Calculated properties

According to PBEsol, In$_{2}$CdMgSc$_{2}$O$_{8}$ (space group Pm) has a density of 5.278 g/cm³, a mean distance to the nearest neighbour of 2.056 Å, a lattice constant a of 6.062 Å, a lattice constant b of 3.426 Å, a lattice constant c of 9.076 Å and a β of the conventional cell of 102.8 °. According to r2SCAN+rVV10, WSTe (space group R3m) (R3m atomic arrangement with 55% mixed pairs) (remark: doubtful: it includes the strain energy of another functional's geometry) has an energy of formation of -0.47 eV per atom. According to PBE, ordered PbS$_{0.2}$Te$_{0.8}$ (space group I4/mmm) (under 2 GPa pressure) has a calculated smallest direct gap of 0.370 eV. At the rev-vdW-DF2 level, GeBi3SbTe7 (space group P3m1) shows a hole mass (harmonic mean over directions) of 0.062 m_e. According to PBEsol, NbBiSn$_{2}$O$_{6}$ (space group P4/mmm) has a density of states within about 0.2 eV of the Fermi level of 0.230 states/eV per atom. At the PBE level, H4MgO2Cl2 (space group C2/m) shows a mean distance from the Mg site to its 2 nearest neighbours of 2.037 Å. At the HSE06@PBE level, WMoNa$_{4}$O$_{8}$ (space group F$\bar{4}$3m) (uniaxial [110] strain of +2.4%) shows a calculated band gap of 6.34 eV. In the lab, unstrained TiO2 (P42/mnm) shows a volume of 10.39 Å³/atom (300 K, diffraction). At the Buckingham (force field) level, TiO$_{2}$ (titania) (space group P3$_{1}$21) (uniaxial [0001] strain of -1.5%) shows a volume of 21.4 Å³ per atom. According to MACE-MPA-0 (machine-learned potential), ScTaO$_{4}$ (scandium tantalate) (space group I$\bar{4}$m2) has a lowest optical phonon at the zone centre (negative if imaginary) of 93.33 cm⁻¹. At the PBEsol level, InS (indium monosulfide) (space group Pnma) shows a density of states within about 0.2 eV of the Fermi level of 0.224 states/eV per atom and an energy relative to the Pnnm structure of 96.68 meV/atom. According to LDA, Ru$_{3}$YSi$_{2}$ (space group P6/mmm) (biaxially strained by -1.5% in the (11$\bar{2}$0) plane) has a volume of 15.3 Å³ per atom. At the PBEsol level, In$_{4}$PAsSb$_{2}$ (space group R3m) shows an elastic constant C44 of 20.44 GPa, a Poisson's ratio (Hill average) of 0.304, a Vickers hardness (empirical estimate) of 3.367 GPa, a longitudinal speed of sound in a polycrystal of 3.801 km/s, a transverse speed of sound in a polycrystal of 2.017 km/s and an elastic Debye temperature of 214.5 K. According to mBJ, SnF$_{2}$ (tin(II) fluoride) (space group P4$_{1}$2$_{1}$2) (starting from the P41212 structure) has a calculated smallest direct gap of 4.859 eV. According to PBE, L12 GaFe$_{3}$ (biaxially strained by -0.75% in the (001) plane) has a net moment of 1.72 μB per atom. At the GFN1-xTB (tight binding) level, ordered In$_{0.5}$Ga$_{1.5}$O$_{3}$ (space group Cm) (biaxially strained by -3% in the (010) plane) shows an energy relative to the unstrained cell of 15.91 meV/atom and a mean in-plane stress, positive in tension of -7.412 GPa. At the PET-OMat-S (machine-learned potential) level, cubic zinc sulphide (biaxially strained by -1.5% in the (001) plane) shows an energy relative to the unstrained cell of 2.676 meV/atom and a mean in-plane stress, positive in tension of -1.423 GPa. According to PBEsol, Mg$_{3}$SeTe$_{2}$ (space group Imm2) has a mean electron mass of 0.17 electron masses. According to r2SCAN, Ta$_{2}$Zn$_{4}$O$_{9}$ (space group P$\bar{3}$c1) (biaxially strained by -1.5% in the (0001) plane) has a strain normal to the (0001) plane of 1.258 %. According to PBEsol, Al$_{2}$LuYO$_{6}$ (space group P$\bar{3}$m1) (remark: without LO-TO splitting) has a top optical phonon of 842 cm⁻¹. According to MACE-MPA-0 (machine-learned potential), NbTaY$_{2}$O$_{8}$ (space group C2) (biaxially strained by -0.75% in the (100) plane) has an energy relative to the unstrained cell of 1.162 meV/atom and a mean in-plane stress, positive in tension of -1.984 GPa. When FeSrO2 (P4/mmm) is measured, a = 3.991, c = 3.475 Å (295 K, synchrotron powder X-ray diffraction). According to LDA, FeSrO$_{2}$ (space group P4/mmm) (FM ordering) has a lattice constant a of 3.760 Å, a lattice constant c of 3.473 Å, a density of 5.935 g/cm³ and a mean distance to the nearest neighbour of 2.050 Å. When HfTiO4 (orthorhombic alpha-PbO2 type, disordered, Pbcn) is measured, the formation enthalpy is -2034 kJ/mol (powder, 298 K, oxide-melt solution calorimetry with tabulated oxide enthalpies). At the PBEsol level, ordered Hf$_{0.5}$Ti$_{0.5}$O$_{2}$ (space group P2/c) shows an energy of formation of -3.39 eV per atom. According to PBEsol, NiCoFe$_{2}$ (space group P4/mmm) (biaxially strained by -2% in the (001) plane) has a lattice constant a of 2.812 Å, a lattice constant c of 5.529 Å, a density of 8.707 g/cm³, a mean distance to the nearest neighbour of 2.418 Å, a shortest distance from Co to its first shell of neighbours of 2.414 Å and a longest distance from Co to its first shell of neighbours of 2.812 Å. At the PBEsol level, HgZnSnTe$_{3}$ (space group Imm2) shows a volume of 35.1 Å³ per atom.